Calculated properties

Crystal & Space group & System & Theory & Remark & Result & expt. \\
\hline
Ti3GeO8 & P2/m & temperature: 300 & DFT-HSE06 & - & κph at 300 K along the most thermally conductive direction, from the BTE at the HSE06 level 8.21 W m-1 K-1; directionally averaged lattice thermal conductivity κL of the isotopically pure crystal at 300 K from the HSE06 phonon BTE 5.62 W m-1 K-1; 4ph share of the total scattering rate of heat-carrying phonons at 300 K (HSE06 phonon BTE) 16.7 %; κ-weighted median phonon MFP (HSE06, BTE, 300 K) 6.5 nm; a-axis lattice thermal conductivity at 300 K (BTE, HSE06) 3.99 W m-1 K-1; lattice thermal conductivity κb at 300 K from HSE06 BTE calculations 8.21 W m-1 K-1 & - \\
Mg2Si5N8 & Cc & - & DFT-HSE06 & - & κph at 300 K along the most thermally conductive direction, from the BTE at the HSE06 level 13.51 W m-1 K-1 & - \\
alpha-PbO2-type GeO2 & Pbcn & - & DFT-HSE06 & - & κph at 300 K along the most thermally conductive direction, from the BTE at the HSE06 level 30.65 W m-1 K-1 & - \\
AlNbO4 & P2/c & temperature: 300, grain: 20 & DFT-HSE06 & - & κph at 300 K along the most thermally conductive direction, from the BTE at the HSE06 level 13.02 W m-1 K-1; directionally averaged lattice thermal conductivity κL of the isotopically pure crystal at 300 K from the HSE06 phonon BTE 10.24 W m-1 K-1; 4ph share of the total scattering rate of heat-carrying phonons at 300 K (HSE06 phonon BTE) 3.8 %; κ-weighted median phonon MFP (HSE06, BTE, 300 K) 27.1 nm; a-axis lattice thermal conductivity at 300 K (BTE, HSE06) 11.30 W m-1 K-1; lattice thermal conductivity κb at 300 K from HSE06 BTE calculations 6.82 W m-1 K-1 & AlNbO4 (C2/m): thermal conductivity 2 W/(m K) (polycrystal, 90.6% dense, 298 K, laser flash with DSC heat capacity) \\
ilmenite-type MgGeO3 & R-3 & - & DFT-HSE06 & - & κph at 300 K along the most thermally conductive direction, from the BTE at the HSE06 level 17.57 W m-1 K-1 & - \\
BaLu2O4 & Cmcm & - & DFT-HSE06 & - & κph at 300 K along the most thermally conductive direction, from the BTE at the HSE06 level 9.25 W m-1 K-1 & - \\
La2ZnO4 & Pnma & - & DFT-HSE06 & - & κph at 300 K along the most thermally conductive direction, from the BTE at the HSE06 level 4.34 W m-1 K-1 & - \\
CuIn2AsTe2 & I-4m2 & temperature: 300 & DFT-HSE06 & - & κph at 300 K along the most thermally conductive direction, from the BTE at the HSE06 level 9.15 W m-1 K-1; directionally averaged lattice thermal conductivity κL of the isotopically pure crystal at 300 K from the HSE06 phonon BTE 8.16 W m-1 K-1; 4ph share of the total scattering rate of heat-carrying phonons at 300 K (HSE06 phonon BTE) 16.0 %; κ-weighted median phonon MFP (HSE06, BTE, 300 K) 101.6 nm; a-axis lattice thermal conductivity at 300 K (BTE, HSE06) 9.15 W m-1 K-1; lattice thermal conductivity κb at 300 K from HSE06 BTE calculations 9.15 W m-1 K-1 & - \\
CdZnSn2As4 & I-4 & temperature: 300 & HSE06+D3 & - & κph at 300 K along the most thermally conductive direction, from the BTE at the HSE06 level 11.44 W m-1 K-1; directionally averaged lattice thermal conductivity κL of the isotopically pure crystal at 300 K from the HSE06 phonon BTE 11.54 W m-1 K-1; 4ph share of the total scattering rate of heat-carrying phonons at 300 K (HSE06 phonon BTE) 16.9 %; κ-weighted median phonon MFP (HSE06, BTE, 300 K) 284.4 nm; a-axis lattice thermal conductivity at 300 K (BTE, HSE06) 11.44 W m-1 K-1; lattice thermal conductivity κb at 300 K from HSE06 BTE calculations 11.44 W m-1 K-1 & - \\
CdAl4As4Se & R3m & - & DFT-HSE06 & - & κph at 300 K along the most thermally conductive direction, from the BTE at the HSE06 level 21.84 W m-1 K-1 & - \\
SnV3O9 & P-1 & temperature: 300 & DFT-HSE06 & without scattering by spins & κph at 300 K along the most thermally conductive direction, from the BTE at the HSE06 level 4.69 W m-1 K-1; directionally averaged lattice thermal conductivity κL of the isotopically pure crystal at 300 K from the HSE06 phonon BTE 3.70 W m-1 K-1; a-axis lattice thermal conductivity at 300 K (BTE, HSE06) 3.64 W m-1 K-1; lattice thermal conductivity κb at 300 K from HSE06 BTE calculations 4.56 W m-1 K-1; HSE06 lattice thermal conductivity κ_lat in the c direction at 300 K from the phonon Boltzmann equation 3.34 W m-1 K-1 & - \\
α-B6O & - & - & DFT-HSE06 & - & κph at 300 K along the most thermally conductive direction, from the BTE at the HSE06 level 296.26 W m-1 K-1 & - \\
calcite-type GaBO3 & R-3c & - & DFT-HSE06 & - & κph at 300 K along the most thermally conductive direction, from the BTE at the HSE06 level 15.87 W m-1 K-1 & - \\
Sc2TiO5 & Cmc2_1 & - & DFT-HSE06 & - & κph at 300 K along the most thermally conductive direction, from the BTE at the HSE06 level 9.94 W m-1 K-1; increase in lattice thermal conductivity on isotopic purification at 300 K (HSE06) 0.13 % & - \\
wurtzite-stannite Cu2CdSiS4 & - & - & DFT-HSE06 & - & κph at 300 K along the most thermally conductive direction, from the BTE at the HSE06 level 4.50 W m-1 K-1 & - \\
CaSc2O4 & Fd-3m & - & DFT-HSE06 & - & κph at 300 K along the most thermally conductive direction, from the BTE at the HSE06 level 14.18 W m-1 K-1 & - \\
orthorhombic MgGeN2 & Pna21 & - & DFT-HSE06 & - & κph at 300 K along the most thermally conductive direction, from the BTE at the HSE06 level 69.63 W m-1 K-1; increase in lattice thermal conductivity on isotopic purification at 300 K (HSE06) 10.2 % & - \\
MgZnPtO4 & Imma & temperature: 300 & DFT-HSE06 & - & κph at 300 K along the most thermally conductive direction, from the BTE at the HSE06 level 49.70 W m-1 K-1; directionally averaged lattice thermal conductivity κL of the isotopically pure crystal at 300 K from the HSE06 phonon BTE 34.64 W m-1 K-1; 4ph share of the total scattering rate of heat-carrying phonons at 300 K (HSE06 phonon BTE) 5.0 %; κ-weighted median phonon MFP (HSE06, BTE, 300 K) 186.9 nm; a-axis lattice thermal conductivity at 300 K (BTE, HSE06) 25.04 W m-1 K-1; lattice thermal conductivity κb at 300 K from HSE06 BTE calculations 49.70 W m-1 K-1 & - \\
Al3O3(PO4) & R3m & - & DFT-HSE06 & - & κph at 300 K along the most thermally conductive direction, from the BTE at the HSE06 level 14.08 W m-1 K-1 & - \\
ZnAl2Se2S2 & C2 & - & DFT-HSE06 & - & κph at 300 K along the most thermally conductive direction, from the BTE at the HSE06 level 12.20 W m-1 K-1 & - \\
Ca2SnO4 & Pbam & temperature: 300 & DFT-HSE06 & - & κph at 300 K along the most thermally conductive direction, from the BTE at the HSE06 level 15.88 W m-1 K-1; directionally averaged lattice thermal conductivity κL of the isotopically pure crystal at 300 K from the HSE06 phonon BTE 10.83 W m-1 K-1; 4ph share of the total scattering rate of heat-carrying phonons at 300 K (HSE06 phonon BTE) 6.0 %; κ-weighted median phonon MFP (HSE06, BTE, 300 K) 31.1 nm; a-axis lattice thermal conductivity at 300 K (BTE, HSE06) 7.95 W m-1 K-1; lattice thermal conductivity κb at 300 K from HSE06 BTE calculations 8.20 W m-1 K-1 & - \\
ThRu2P2 & Pnma & temperature: 300 & DFT-HSE06 & - & κph at 300 K along the most thermally conductive direction, from the BTE at the HSE06 level 13.50 W m-1 K-1; directionally averaged lattice thermal conductivity κL of the isotopically pure crystal at 300 K from the HSE06 phonon BTE 11.20 W m-1 K-1; 4ph share of the total scattering rate of heat-carrying phonons at 300 K (HSE06 phonon BTE) 1.6 %; κ-weighted median phonon MFP (HSE06, BTE, 300 K) 100.0 nm; a-axis lattice thermal conductivity at 300 K (BTE, HSE06) 10.57 W m-1 K-1; lattice thermal conductivity κb at 300 K from HSE06 BTE calculations 13.50 W m-1 K-1 & - \\
CaSiO3 & C2/c & temperature: 300 & DFT-HSE06 & - & κph at 300 K along the most thermally conductive direction, from the BTE at the HSE06 level 6.10 W m-1 K-1; directionally averaged lattice thermal conductivity κL of the isotopically pure crystal at 300 K from the HSE06 phonon BTE 4.03 W m-1 K-1; 4ph share of the total scattering rate of heat-carrying phonons at 300 K (HSE06 phonon BTE) 11.6 %; κ-weighted median phonon MFP (HSE06, BTE, 300 K) 6.3 nm; a-axis lattice thermal conductivity at 300 K (BTE, HSE06) 3.19 W m-1 K-1; lattice thermal conductivity κb at 300 K from HSE06 BTE calculations 2.79 W m-1 K-1 & CaSiO3 (wollastonite, P-1): thermal conductivity 4.03 W/(m K) (polycrystal, 298 K, average over crystal orientations) \\
CdS & P6_3mc & - & DFT-HSE06 & - & κph at 300 K along the most thermally conductive direction, from the BTE at the HSE06 level 13.08 W m-1 K-1 & - \\